GaAl3O6 (space group R3)
functional: MACE-MPA-0 (machine-learned potential)
volume: 9.0 Å3/atom

Hf2TiMoSi4 (space group Pm), +1% biaxial strain in the (001) plane
functional: r2SCAN meta-GGA
volume: 15.8 Å3/atom

MgFe6O8 (space group Fm-3m)
functional: PBE+U
volume: 13.9 Å3/atom

bcc indium
functional: PET-OMat-S (machine-learned potential)
volume: 27.7 Å3/atom
experimental value: In (I4/mmm): volume = 26.02 Å³/atom (diffraction)

Mg3CdO4 (space group Pm-3m), -1% isotropic strain within the (111) plane
functional: MACE-MPA-0+D3(BJ) (machine-learned potential)
volume: 10.5 Å3/atom

CuCo2O2S2 (space group Imma)
functional: GGA-PBEsol
volume: 11.5 Å3/atom

Re2FeCu (space group Pmm2)
functional: GGA-PBE
volume: 13.4 Å3/atom

RuVO4 (space group Cmmm), +3% isotropic strain within the (001) plane
functional: PET-OMAD-S (machine-learned potential)
volume: 10.3 Å3/atom